r2SCAN meta-GGA predicts that Ni6Co5Al in Immm (remark: doubtful: it includes the strain energy of another functional's geometry) has a formation energy of -0.11 eV per atom.
DFT-LDA predicts that Ca₂Bi₃ in C2/m (remark: doubtful: it includes the strain energy of another functional's geometry) has a formation energy of -0.69 eV per atom.
RPA@r2SCAN predicts that Mg₃CuO₄ in Pm-3m has a formation energy of -2.44 eV per atom.
TM gives Ba2C2Cl in C2/c a formation energy of -0.91 eV per atom.
PET-MAD-S 1.6 (machine-learned potential) predicts that LiPdH in P4/mmm has a formation energy of -0.38 eV per atom.
HSE06 hybrid DFT gives K₂Sn₃Te₅ in C2/m a formation energy of -0.55 eV per atom.
SevenNet-0 (machine-learned potential) predicts that V2Pt3S3Se7 in Cm (remark: doubtful: it includes the strain energy of another functional's geometry) has a formation energy of -0.51 eV per atom.
OFR2 predicts that Lu₂HfIn₅ in Cmmm (remark: doubtful: it includes the strain energy of another functional's geometry) has a formation energy of -0.33 eV per atom.
r2SCAN+rVV10 gives LuTaO₄ in C2/m a formation energy of -3.48 eV per atom.
PET-OMAD-S (machine-learned potential) gives Cu₂BSe₃ in Cmc2₁ a formation energy of -0.13 eV per atom.
r2SCAN+rVV10 gives Na2SrCoO4 in I-4 (remark: doubtful: it includes the strain energy of another functional's geometry) a formation energy of -1.87 eV per atom.
HSE06 hybrid DFT gives WRu₂Si in P4/mmm (remark: doubtful: it includes the strain energy of another functional's geometry) a formation energy of -0.47 eV per atom.
PET-OMat-S (machine-learned potential) gives IrCo3Ni2 in P3m1 a formation energy of 0.05 eV per atom.
HSE06 hybrid DFT gives Au₅Ag₆Sn in Immm (remark: doubtful: it includes the strain energy of another functional's geometry) a formation energy of -0.06 eV per atom.
DFT (PBEsol) gives HfWC in P31m a formation energy of -0.46 eV per atom.
PET-OMat-S (machine-learned potential) predicts that Ta₂Nb₂As₃P₅ in P1 has a formation energy of -0.55 eV per atom.
PET-OMat-S (machine-learned potential) predicts that Ta₃V₃Co₁₀ in Imm2 has a formation energy of -0.17 eV per atom.
TPSS predicts that Ca2ZnN2 in I4/mmm (remark: doubtful: it includes the strain energy of another functional's geometry) has a formation energy of -0.72 eV per atom. Measurements on Ca2ZnN2 (I4/mmm) find a formation enthalpy of -379 kJ/mol (298 K, calorimetry).
DFT-LDA gives SiSe2 in P21/c (remark: doubtful: it includes the strain energy of another functional's geometry) a formation energy of -0.36 eV per atom. Experiment gives SiSe2 (Ibam) a formation enthalpy of -180 kJ/mol (298 K, thermochemical tables).
r2SCAN+D3(BJ) gives Ca₂Ti₂SO₅ in Fmm2 (remark: doubtful: it includes the strain energy of another functional's geometry) a formation energy of -3.19 eV per atom.
SOGGA11 gives SnGe₇Si₄ in Pm a formation energy of 0.04 eV per atom.
optB88-vdW predicts that HfTi₃Zr₈N₄ in C2/m (remark: doubtful: it includes the strain energy of another functional's geometry) has a formation energy of -1.11 eV per atom.
HSE06 hybrid DFT gives KGaH2 in Cmcm (remark: doubtful: it includes the strain energy of another functional's geometry) a formation energy of -0.25 eV per atom.
MACE-MPA-0 (machine-learned potential) predicts that MgZnSe₂ in Cm has a formation energy of -0.98 eV per atom.
r2SCAN meta-GGA gives MgZn₂Te₃ in Cmc2₁ a formation energy of -0.71 eV per atom.
rVV10 gives Hf3S3Se2Te in R3 a formation energy of -1.39 eV per atom.
DFT (PBEsol) predicts that Y₂Zr₂BiSb in Cmcm has a formation energy of -0.77 eV per atom.
r2SCAN meta-GGA gives PtCu5Zn6 in Immm (remark: doubtful: it relaxed to a cell whose proportions differ from the given one's by over 8%) a formation energy of -0.19 eV per atom.
DFT (PBEsol) gives Ba₂Sr₂Ca₃ in P-1 a formation energy of 0.02 eV per atom.
r2SCAN-L predicts that PdNi₂B in Cmcm (remark: doubtful: it includes the strain energy of another functional's geometry) has a formation energy of -0.18 eV per atom.
DFT (PBEsol) predicts that PbSn₅S₆ in C2/m has a formation energy of -0.47 eV per atom.
r2SCAN+D3(BJ) predicts that a sheet of TaMoSe₄ in Cm (1 layer) has a formation energy of -0.75 eV per atom.